First-principles data

crystal	symmetry	case	method	remark	result	measured
thortveitite-type In2Ge2O7	-	-	SevenNet-l3i5 (machine-learned potential)	-	volume per atom 13 Å3/atom	volume = 12.54 Å³/atom (diffraction)
Au2 Si1	Fm-3m	-	GGA-PBEsol	-	density of states within about 0.2 eV of the Fermi energy 0.360 states/eV per atom; mean Fermi velocity ⟨v_F⟩ 11.62 10⁵ m/s	-
ordered GeS0.25Se0.25Te0.5	R3m	biaxially strained by -0.5% in the (0001) plane	HSE	-	computed electronic band gap 0.5 eV	-
F6 Ge1 Mn1	P-1	-	PET-OMat-S (machine-learned potential)	-	bulk modulus 22 GPa	-
CdMg4O5	I-4m2	-	GW (G0W0 from HSE06)	-	computed minimum direct band gap 4.151 eV	-
WSnS2Se2	P-3m1	-	rVV10	-	bulk modulus 42 GPa	-
Fe1 Ga1 Pb1	F-43m	-	HSE	not the ground state	magnetization M 0.9 μB per atom	-
PbHfO3	Ima2	-	GGA-PBEsol	-	average high-frequency dielectric constant 5.718; isotropically averaged refractive index n(λ → ∞) 2.391	-
ordered Zr3Ga0.5Al0.5	P-6m2	-	r²SCAN	-	cell parameter a 6.176 angstrom; cell length c 5.054 angstrom; density 6.407 g/cm^3; average nearest-neighbour interatomic distance 3.006 angstrom	-
ordered Ge0.3Si0.7	Imm2	lattice fixed to that of Sn3Si7	GGA-PBEsol	-	computed electronic band gap 0.4 eV	Ge0.3Si0.7 (alloy, amorphous): optical gap = 1.5 eV (film, hydrogenated (a-SiGe:H), Tauc plot)
Ba1 Ni1 O2 S2 Sr2	P1	-	vdW-DF-cx	doubtful: it includes the strain energy of another functional's geometry	ΔH_mix relative to BaSr2NiO4 (C2/c) and BaSr2NiS4 (C2/c) 93.44 meV/atom	-
ordered NiZr0.5Ti0.5O3	R3	-	r²SCAN	-	magnetization M 0.4 μB per atom	-
BeAg2SnSe4	I-4	-	RS-DDH	-	computed electronic band gap 1.3 eV	-
C3 N6 Y2	C2/m	-	HSE	-	lowest zone-center optical phonon frequency (negative if imaginary) 109.7 cm-1	-
Ba3 N1 Pt1	Pm-3m	-	HSE	-	density of states within about 0.2 eV of the Fermi energy 0.421 states/eV per atom	-
Ag3 Al1 Ga2 O6	C2/m	uniaxially strained by +2% along [001]	GGA-PBEsol	doubtful	ε(0) 11	-
TeO3	R-3c	+1.6% biaxial strain in the (10-10) plane, other dimensions held	GGA-PBEsol	doubtful	average high-frequency dielectric constant 5.527; isotropically averaged refractive index n(λ → ∞) 2.351	-
ordered NaIn0.5Ga0.5S2	I-42m	-	LDA	without LO-TO splitting	maximum zone-center phonon frequency (no LO-TO splitting) 353 cm-1	-
Fr2KAsH2F4	I4/mmm	-	HSE	-	bulk modulus 26 GPa	-
O6 P2 Ra1	P-31m	-	GGA-PBEsol	-	volume per atom 12 Å3/atom	-
PbGe8Si3	P3m1	-	GGA-PBEsol	-	volume per atom 23 Å3/atom	-
ordered Cs0.5Rb0.5Li2Sb	Pmm2	-	HSE	-	electron effective mass 0.25 m₀	-
Ag3 Ca2	Immm	-	r²SCAN	-	ΔH_f -0.3 eV per atom	-
ordered Cs0.5Na0.5MgAs	P4mm	-	r²SCAN	-	density 3.363 g/cm^3; average nearest-neighbour interatomic distance 2.937 angstrom; cell parameter a 4.477 angstrom; cell length c 8.727 angstrom; mean bond length between the Cs site and its 13 nearest neighbours 4.021 angstrom	-